First-principles data

Ba3Sc2Te2O12 (space group P-4m2), (001) surface | DFT (r2SCAN) | surface energy γ 1.11 J m⁻²
SnPd₄ (space group I4/m) | DFT (r2SCAN) | net magnetic moment μ 0.00 μB/atom
WAcO₄Cl (space group P2₁/c) | an optimally tuned hybrid (PBE-based) | tuned short-range exact-exchange admixture 46.7 % | spread of the WF selected for tuning 1.50 Å²
PdCd₇Ag₁₆Ge₈S₃₂ (space group P1) | r2SCANh | density 4.80 g/cm³ | decomposition energy (negative if stable) 18 meV/atom
MgMnAl4Te8 (space group P-4) | DFT (r2SCAN) | enthalpy of formation -0.65 eV atom⁻¹
Co2AlB2 (space group Cmmm), (111) surface | RPBE | Ead of H using RPBE -0.30 eV | Ead of N using RPBE -0.62 eV | RPBE adsorption energy of H relative to that of N 0.33 eV
C₃F₄ (space group Pbcn) | r2SCAN+rVV10 | enthalpy of formation -0.81 eV atom⁻¹
BiTlSi₂O₆ (space group C2/c) | DFT (r2SCAN) | enthalpy of formation -2.21 eV atom⁻¹
TiO₇N₂ (110) surface (space group Cmc2₁) | r2SCAN+U+rVV10 | surface energy γ 0.16 J m⁻²
Zr₂Hf₂CsN₅ (space group R3̄m) | DFT (r2SCAN) | net magnetic moment μ 0.00 μB/atom
ReCuO₄ (space group I4̄) | DFT (r2SCAN) | bulk elastic modulus 2 GPa; vs observed: ReCuO4 (I41cd): bulk modulus 26 GPa (295 K, synchrotron X-ray diffraction in a diamond anvil cell with helium)
Cs₃VO₅ (space group Cm) | DFT (r2SCAN) | modulus of elasticity in shear 10 GPa | Young's modulus 27 GPa